First-principles data

Compound  Symmetry  System  Theory  Formation energy [eV per atom]  measured
Hg1 O2 Sr1  P63/mcm  -  DFT (r2SCAN)  -1.72  -
Os1 Sc2 W3  R-3m  -  DFT (r2SCAN)  -0.13  -
Co2 Cs2 O5  P-3c1  -  DFT (r2SCAN)  -1.31  -
Ca3 S5 Tm2  R-3m  -  DFT-PBE  -2.07  -
Cl4 K3 N1 O3 Zn1  Pnma  -  r2SCAN+rVV10  -1.62  -
Cl1 Ga1  Pnma  -  r2SCAN+rVV10  -0.79  -
hübnerite (MnWO4)  -  -  r2SCAN+U+rVV10  -2.26  formation enthalpy = -1305 kJ/mol (monoclinic, 298 K)
Ce2 Ni12 P7  P-6  -  DFT (r2SCAN)  -0.78  -
Au1 O4 Re1  I41/a  -  DFT (r2SCAN)  -1.10  -
Ag2 F12 Li3  Cmm2  -  DFT (r2SCAN)  -1.71  -
ZrRe4Si2  Cmmm  -  DFT (r2SCAN)  -0.41  -
Cs3 F9 Fe2  P63/mmc  -  r2SCAN+U  -2.87  -
C1 I1 N1 Se1  Pnma  -  DFT (r2SCAN)  0.47  -
Mn1 Na1 O5 P1  C2/c  -  DFT (r2SCAN)  -2.25  -
ErNiO3  P21/c  -  r2SCAN+U  -2.56  -
Co2 Dy1 Ge2  I4/mmm  -  DFT-PBE  -0.60  -
Al2 Tc1  P-1  -  DFT (r2SCAN)  -0.52  -
Ge1 La1 O6 Ta1  P312  -  DFT-PBE  -2.67  -
Cr1 Fe2 O4  P-4m2  -  r2SCAN+U  -1.90  -
cotunnite-type CaH2  Pnma  -  r2SCANh  -0.68  formation enthalpy = -181 kJ/mol
Ru1 Sb2 U1  P4/nmm  -  DFT (r2SCAN)  -0.52  -
Ac2 I1 K3 Te4  P21/m  -  r2SCAN+rVV10  -1.66  -
Cd1 S1  I41md  -  DFT-PBE  -0.34  Cd1 S1 (greenockite, P63mc): formation enthalpy = -161.9 kJ/mol, or -0.839 eV/atom (298.15 K)
Ca3 Se4 Sr1  P3m1  -  DFT-PBE  -1.96  -
Al2 B1 H12 Li3  C2  -  DFT (r2SCAN)  -0.23  -
Ba1 C2 Mg1 O6  R-3  -  r2SCAN+rVV10  -2.38  Ba1 C2 Mg1 O6 (R-3c): formation enthalpy = -2351 kJ/mol (298.15 K, temperature dependence of the solubility product)
Ac2NiFeO6  I4/m  -  r2SCAN+U  -2.66  -
CsFePd3As2  I4/mmm  -  DFT (r2SCAN)  -0.36  -
Ba2 Ca1 Hg1 O4  P4/mmm  -  DFT (r2SCAN)  -2.25  -
Cr1 P2  Cmc21  spin-restricted  DFT-PBE  -0.43  -
Li2 Sr1 Te2  P-3m1  -  DFT-PBE  -1.33  -
Br6 Ca2 Sr1  Pbca  -  r2SCAN+rVV10  -2.33  -